First-principles data

NiRh$_{8}$ (I4/mmm, no. 139) | r2SCAN | enthalpy of formation: 0.03 eV atom⁻¹
Mn$_{2}$Nb$_{3}$Ru (P4/mmm, no. 123), hafnium on the niobium site (Hf$_\text{Nb}$) (next to 8 Mn and 6 Nb), 1/12 substitution | MS0 (remark: doubtful: it includes the strain energy of another functional's geometry) | substitution energy: -0.62 eV
copper tungstate(001) surface (P2$_{1}$/c, no. 14), t$_{film}$ = 10.5 Å | MACE-MPA-0 (machine-learned potential) (remark: not the ground state) | γ$_{surf}$: 0.51 J/m2
As$_{2}$B$_{2}$GaSb(100) surface (Imm2, no. 44), t$_{film}$ = 5.3 Å | PET-MAD-S 1.6 (machine-learned potential) | γ$_{surf}$: 0.84 J/m2
Mn4Rh4CoIr3Si4 (P-43m) | PET-OMat-S (machine-learned potential) | arithmetic mean of the Voigt and Reuss shear moduli: 37.73 GPa | Hill Young's modulus E$_{H}$: 106.8 GPa | ω$_{max}$(Γ) of the simulation cell: 329.8 cm^-1 | ΔH$_{mix}$ relative to MnRhCoSi (F$\bar{4}$3m) and MnRhIrSi (F$\bar{4}$3m): -5.438 meV atom⁻¹ | ν$_{H}$: 0.415
IrMn$_{3}$Nb$_{2}$ (P6$_{3}$/mmc, no. 194), neutral antisite manganese on the niobium sublattice (Mn$_\text{Nb}$), simulation box of 36 atoms | TM (remark: doubtful: the moment doesn't fit the electron count, so bands are partly filled on this k-mesh) | computed ε(lowest unoccupied) − ε(highest occupied): 0.000 eV
Bi$_{2}$CeLi$_{3}$(10$\bar{1}$0) surface (P$\bar{3}$m1, no. 164), t$_{film}$ = 12.1 Å | HSE06 | total magnetic moment per atom: 0.17 μB/atom
ErPd2Si2 (I4/mmm) | HSE06 | electronic density of states near the Fermi level (within about 0.2 eV): 0.384 states/eV per atom | spin polarization around the Fermi energy: -4.52 % | largest atomic spin magnetic moment: 3.022 μ_B; vs lab value: ordered moment = 8.2 μB (for Er, 166Er Mössbauer hyperfine field)
La$_{3}$N$_{2}$S(11$\bar{2}$0) surface (P$\bar{3}$m1, no. 164), t$_{film}$ = 3.8 Å | HSE06 | computed band gap: 0.00 eV
SSe$_{3}$SnTi (Pm, no. 6), freestanding sheet, 2-layer stack | r2SCAN+D3(BJ) | electronic density of states near the Fermi level (within about 0.2 eV): 0.186 states/eV per atom
AsAuBaPtSb (P4/nmm, no. 129) | r2SCAN | enthalpy of formation: -0.80 eV atom⁻¹
CdHg4SeS3Te (C222) | r2SCAN | average distance between S and its 4 nearest neighbours: 2.583 angstrom